Computed values

formula, space group, case, functional, remark, result, experimental value
silver copper indium sulfide Ag2CuInS4, Ama2, -, r²SCAN, -, mass per unit volume 4.955 g cm⁻³; average nearest-neighbor distance ⟨d_NN⟩ 2.371 Å; length of lattice vector a 7.926 Å; cell length b 8.064 Å; lattice parameter c 10.96 Å, -
BaMgSbH, P4/nmm, -, PBEsol+D3, -, lowest ω_opt(Γ) (< 0 if imaginary) 71.07 cm^-1, -
lead zinc tin sulfide Pb2ZnSn3S6, C2/m, constrained to the Pb2CdSn3S6 lattice, PBEsol, -, calculated minimum direct energy gap 0.495 eV, -
AlCo2Cu4, P1, -, r²SCAN, -, mass per unit volume 8.132 g cm⁻³; average nearest-neighbor distance ⟨d_NN⟩ 2.483 Å; length of lattice vector a 4.333 Å; cell length b 4.427 Å; lattice parameter c 4.455 Å; average of the 12 shortest interatomic distances from the Al site 2.553 Å, -
WRu4, I4/m, -, SevenNet-l3i5 (machine-learned potential), without LO-TO splitting, highest Γ-point phonon frequency 172 cm^-1, -
BSiSbN4, R3, -, PBEsol, -, mean atomic volume 14.7 Å3/atom, -
Au2ZnSiS4, Pc, -, r²SCAN, -, conduction-band effective mass 0.73 m_e, -
Mn5Fe4Ni, P4/mmm, -, PET-OMat-S (machine-learned potential), -, mean atomic volume 11.3 Å3/atom, -
PdSe, P63/mmc, -, vdW-DF2, -, mean atomic volume 21.4 Å3/atom, "PdSe (P42/mbc): volume 19.50 Å³/atom (153 K, diffraction)"
In3Al2PSb4, C2, -, AM05, -, harmonic average of the effective mass of holes over crystal directions 0.080 m_e, -
Hf-Ti-In compound Hf3Ti2In3, Immm, "[001], [100] shear strain component = +1.2%", r²SCAN, -, DOS near E_F (about ±0.2 eV) 0.738 states/eV per atom; E_strain 0.685 meV atom⁻¹; shear stress τ 0.899 GPa, -
Rh-Cu compound RhCu5, Cmmm, -, r2SCAN+SOC, -, mean atomic volume 11.9 Å3/atom, -
lithium niobium oxide Li3NbO4, I-42m, -, HSE06, -, calculated VBM–CBM gap 7.09 eV, -
Ta-Cu compound Ta3Cu5, P4/mmm, -, GAM, -, calculated VBM–CBM gap 0.00 eV, -
titanium bismuth antimonide TiBi2Sb, Cmc21, constrained to the HfBi2Sb lattice, AM05, -, DOS near E_F (about ±0.2 eV) 0.632 states/eV per atom, -
chalcopyrite CuAlSe2, I-42d, +1.5% biaxial strain in the (100) plane, PBEsol, -, harmonic average of the effective mass of holes over crystal directions 0.328 m_e; E_strain 2.405 meV atom⁻¹; ⟨σ_∥⟩ (tension positive) 1.217 GPa, -
Ni2Si, Fm-3m, -, HSE06, -, calculated VBM–CBM gap 0.00 eV, "Ni2Si (Pnma): band gap 0 eV (metallic, no gap)"
HgSnAs, C2, -, OFR2, -, mean atomic volume 26.4 Å3/atom, -
K4Li2AlGaP4, I222, -1.5% (001) biaxial strain, r²SCAN, -, calculated minimum direct energy gap 2.292 eV, -
HfTa2SiC4, P3m1, -, PET-MAD-S 1.6 (machine-learned potential), without LO-TO splitting, highest Γ-point phonon frequency 798 cm^-1, -
Ba3Ge2Si2, Immm, pressurized to 4.5 GPa, PET-OMat-S (machine-learned potential), -, mean atomic volume 27.2 Å3/atom, -
Mg-Ta-Pd compound MgTaPd6, P4/mmm, -, EAM (force field), -, lowest ω_opt(Γ) (< 0 if imaginary) 82.83 cm^-1, -
La-Zr compound LaZr, Pm-3m, constrained to the LaIn lattice, HSEsol, -, calculated VBM–CBM gap 0.00 eV, -
Ga4Al3P4As3, R3m, -, PET-OMAD-S (machine-learned potential), -, bulk modulus 74 GPa, -
Sc2Sb4O8BrCl, I4/mmm, -, TASK, -, conduction-band effective mass 0.30 m_e, -
manganese gold silicide Mn2Au5Si, Pbam, -, PET-OMat-S (machine-learned potential), without LO-TO splitting, highest Γ-point phonon frequency 244 cm^-1, -
Ta-Pd-Al compound TaPd6Al, P4/mmm, -, HSE12s, -, DOS near E_F (about ±0.2 eV) 0.128 states/eV per atom, -
calcium copper oxide CaCuO2, Cmmm, -, PBEsol+DMFT, -, calculated VBM–CBM gap 1.33 eV, CaCuO2 (P4/mmm): band gap 1.5 eV
lithium silver chromium oxide LiAgCrO4, I-4, -, HSE06, -, calculated VBM–CBM gap 3.21 eV, -
RbReO3Cl, P21/m, -, PBEsol, doubtful: it relaxed to a cell whose proportions differ from the given one's by over 8%, formation energy per atom -1.47 eV/atom, -
CsCN, Cc, pressurized to 0.5 GPa, HSE06, -, calculated minimum direct energy gap 6.595 eV, -
Au2HgSiS3Se, Cm, -, HSE06, -, E_onset (α = 10 μm⁻¹) 3.134 eV; spectral reflectance at 589 nm 21.41 %; index of refraction at 589 nm 2.722; Im(ñ) at 589 nm 0.029; index of refraction at 193 nm 2.059; Im(ñ) at 193 nm 1.597, -